Computed values

Q: What does DFT-HSE06 give for Li2NiTi4O4(PO4)4 (space group P-1, No. 2)?
A: The position of the strongest Raman peak (HSE06) is 709 cm-1, the HSE06-calculated scattering efficiency S of the strongest Raman band above 50 cm⁻¹ is 477.7 10⁻⁹ per cm and steradian, the sum of HSE06 scattering efficiencies of all Raman peaks above 50 cm⁻¹ excluding longitudinal optical phonons is 1336.2 10⁻⁹ per cm and steradian, the strongest-peak-to-total Raman area ratio A_peak/A_total (HSE06) is 36 % and the maximum phonon frequency ω_max at Γ (HSE06, no NAC) is 1180 cm-1.

Task: estimate the AMSET without the carriers' screening of phonons (r2SCAN's bands fitted to HSE06's, without spin-orbit coupling) result for zinc-blende beryllium polonide (temperature: 600, bands: hse06, carriers: holes, doping: 19).
Answer: S (AMSET, p = 10¹⁹ cm⁻³, T = 600 K) 421 μV K⁻¹, maximum p-type power factor at 600 K from AMSET 49.8 μW/(cm K²), p-type PF_max (AMSET, best axis, 600 K) 49.8 μW/(cm K²), p-type power factor anisotropy at 600 K (AMSET, best-axis peak over worst-axis value at the same doping) 1.0 and peak p-type ZT at 600 K with an assumed lattice thermal conductivity 1.39

Task: estimate the DFT-r2SCAN result for Fe5Co6Ga (space group Immm, No. 71).
Answer: heat of formation -0.2 eV per atom

Q: What does DFT-r2SCAN give for DyAl2Ge2 (space group P-3m1)?
A: The heat of formation is -0.5 eV per atom.

Task: estimate the derived from HSE06, and from the Bethe-Salpeter equation (on r2SCAN's bands, from G0W0's gap), with any spin-orbit correction result for NdHBr2 (space group P63/mmc, No. 194).
Answer: first bright exciton energy with spin-orbit correction 5.08 eV

Q: What does r2SCAN's bands with HSE06's correction to the gap (with spin-orbit coupling) give for MgBeSn2P4 (space group I-4) (temperature: 900, carriers: electrons, doping: 19)?
A: The computed Eg^SOC is 1.87 eV.

Q: What does HSE06, on the structure from r2SCAN, of the electrons alone, at long wavelengths give for Gd3YO6 (space group R-3, No. 148)?
A: The birefringence at the HSE06 level is 0.015 and the n (HSE06) is 1.920.

Q: What does r2SCAN+rVV10 give for a (100)-oriented surface of PrBi3Se6 (space group P21/m, No. 11)?
A: The γ_surf is 0.4 J/m^2.

Q: What does DFT-PBEsol give for Ca5CuPb3 (space group P63/mcm)?
A: The calculated density is 5.72 g/cm³, the energy above the lowest-energy combination of other phases is 76 meV atom⁻¹ and the DOS at EF is 0.48 per eV per atom.

Q: What does r2SCAN+U give for cuprorivaite (calcium copper silicate) (remark: the magnetic order is undecided)?
A: The largest atomic magnetic moment is 0.74 μB, the μ0M is 0.06 T and the energy of the lowest non-ferromagnetic order relative to the ferromagnetic state is 0.0 meV per magnetic atom.

Task: estimate the DFT-r2SCAN result for Sc12MgNi6 (space group Im-3, No. 204) (remark: the magnetic order is undecided).
Answer: largest atomic magnetic moment 0.06 μB, μ0M 0.08 T, absolute spin polarisation at the Fermi level 23 % and energy of the lowest non-ferromagnetic order relative to the ferromagnetic state 2 meV per magnetic atom

Task: estimate the DFT-HSE06 result for CdGa4As4S (space group R3m, No. 160).
Answer: computed direct band gap 1.33 eV

Task: estimate the HSE06+D3 result for ordered Bi2Se1.5S1.5 (space group R3m, No. 160).
Answer: net magnetization 0.0 μ_B/atom

Q: What does r2SCAN+rVV10 give for Al(SO4)F (space group P-1, No. 2)?
A: The bulk elastic modulus is 82 GPa.

Task: estimate the DFT-r2SCAN result for Ti3Bi2 (space group R-3m, No. 166).
Answer: heat of formation -0.2 eV per atom

Task: estimate the r2SCAN0 result for tribarium silicate (Ba3SiO5) (space group I4/mcm, No. 140).
Answer: volume per atom 16 A^3/atom
Experimentally, Ba3SiO5 (I4/mcm) has a volume of 16.62 Å³/atom (diffraction).

Q: What does r2SCAN+U give for Rb17Fe5O16 (space group Cm, No. 8)?
A: The volume per atom is 21 A^3/atom.

Q: What does DFT-r2SCAN give for Tb3Ga8 (space group C2/m, No. 12) (remark: 4f moments left out)?
A: The net magnetization is 0.0 μ_B/atom.

Task: estimate the phonons alone in r2SCAN, at 300 K result for Ti2Pd3Pt3 (space group P63/mmc).
Answer: electron λ_mfp (300 K, r2SCAN) 18.4 nm

Q: What does r2SCAN, from the optical spectrum give for Pd5SbP (space group P4/mmm, No. 123)?
A: The free-carrier plasma energy is 4.72 eV.

Q: What does r2SCAN+D4 give for silicon monosulfide (SiS) (space group Cmc21, No. 36)?
A: The volume per atom is 22 A^3/atom.

Q: What does r2SCAN+rVV10 give for YSb3Se6 (space group P21/m, No. 11)?
A: The phonon MFP at 50% of cumulative κL at room temperature from the Boltzmann transport equation with r2SCAN is 20.6 nm, the mean κ_lat at room temperature with no phonon–isotope scattering (r2SCAN phonon BTE) is 1.23 W/(m·K), the four-phonon contribution to the total scattering rate of heat-carrying phonons at room temperature (BTE, r2SCAN) is 7.7 % and the phonon thermal conductivity κph in the direction where it is highest, from the Boltzmann equation with r2SCAN at room temperature is 2.20 W/(m·K).

Task: estimate the DFT-r2SCAN result for BaMg2O3 (space group Immm).
Answer: heat of formation -2.9 eV per atom

Q: What does Boltzmann equation in r2SCAN+U give for Mg4VO5 (space group I4/m, No. 87) (remark: without scattering by spins)?
A: The r2SCAN+U BTE phonon thermal conductivity κph in the direction of poorest heat conduction at room temperature is 33.13 W/(m·K) and the r2SCAN+U BTE lattice thermal conductivity κ_lat at room temperature, averaged over x, y and z is 33.58 W/(m·K).

Task: estimate the r2SCAN+rVV10 result for ordered Mg0.2Hg0.8S (space group I-4, No. 82).
Answer: bulk elastic modulus 61 GPa

Q: What does DFT-r2SCAN give for the (201) surface of Mg2AuInS4 (space group Cm) (remark: perhaps lowered by a distortion)?
A: The γ_surf is 0.4 J/m^2.

Q: What does Boltzmann equation in r2SCAN+U+rVV10 give for Sc2TiO5 (space group Cmc21, No. 36)?
A: The proportion of κ_lat due to intermode phonon tunnelling at room temperature (Boltzmann transport, r²SCAN+U) is 6.46 %, the r2SCAN+U BTE phonon thermal conductivity κph in the direction of poorest heat conduction at room temperature is 8.06 W/(m·K), the lattice thermal conductivity anisotropy κ_max/κ_min at room temperature (r2SCAN+U, BTE) is 1.25, the average phonon linewidth-to-frequency ratio at room temperature from the Boltzmann transport equation with r2SCAN+U is 2.13 % and the r2SCAN+U+rVV10 mean lattice thermal conductivity κl at room temperature is 9.4 W/(m·K).

Q: What does DFT-r2SCAN give for Y6Tl2N (space group Fm-3m, No. 225)?
A: The calculated density is 6.96 g/cm³, the energy above the lowest-energy combination of other phases is 78 meV atom⁻¹, the cohesive energy is 4.42 eV per atom and the DOS at EF is 0.67 per eV per atom.

Task: estimate the DD-r2SCANH with spin-orbit coupling result for scheelite-type rubidium perrhenate.
Answer: DD-r2SCANH minimum direct gap minus fundamental gap 0.00 eV

Task: estimate the DFT-r2SCAN result for RbY(TeO3)2 (space group Pnma, No. 62).
Answer: volume per atom 18 A^3/atom
In experiments on it, the volume is 17.90 Å³/atom (298 K, diffraction).

Task: estimate the Boltzmann equation in the hybrid HSE06 result for CrTiVTe4 (space group Cm, No. 8) (temperature: 300) (remark: without scattering by spins, k-mesh untested).
Answer: direction-averaged lattice thermal conductivity κ_lat at room temperature from the HSE06 phonon BTE 1.77 W/(m·K), smallest eigenvalue of κ_lat (HSE06, phonon BTE, T = 300 K) 1.30 W/(m·K) and max/min LTC anisotropy at room temperature (DFT-HSE06 + BTE) 1.68

Task: estimate the DFT-r2SCAN result for a (10-13)-oriented surface of BaMnTeO6 (space group P-31c, No. 163).
Answer: γ_surf 0.9 J/m^2